compound	space group	case	method	remark	volume [Å³ per atom]	observed
Ba<sub>2</sub>Au<sub>2</sub>Zn	C2/m	under biaxial strain of -0.8% in the (001) plane	GGA-PBEsol	-	28.5	-
CaCdCu<sub>4</sub>O<sub>6</sub>	P2<sub>1</sub>/m	-	GGA-PBEsol	-	11.9	-
Nb3TiN3	Immm	-	SevenNet-l3i5 (machine-learned potential)	-	11.8	-
Hf<sub>5</sub>Ni<sub>3</sub>	P4/mmm	-	GGA-PBEsol	-	17.0	-
MnPtCoAl	F-43m	-	OFR2	-	13.0	-
Mg<sub>2</sub>HfO<sub>4</sub>	C2/m	-	LDA	-	12.5	-
SrHfSe3	I4/mcm	-	MACE-MPA-0 (machine-learned potential)	-	27.2	-
fluorite-type PtSn<sub>2</sub>	-	under biaxial strain of +0.75% in the (111) plane	HSE	-	22.7	unstrained PtSn2 (Fm-3m): volume = 22.25 Å³/atom (diffraction)
NiAu<sub>7</sub>	I4/mmm	-	EAM (force field)	doubtful	16.3	-
Hf<sub>5</sub>Ga<sub>2</sub>B<sub>3</sub>	R-3m	-	r²SCAN	-	16.7	-
La<sub>2</sub>Au<sub>2</sub>Cu	C2/m	-	HSE	-	25.0	-
paratellurite (tellurium(IV) oxide)	-	+1% axial strain in the [001] direction	LDA	-	13.8	unstrained TeO2 (P41212): volume = 14.66 Å³/atom (diffraction)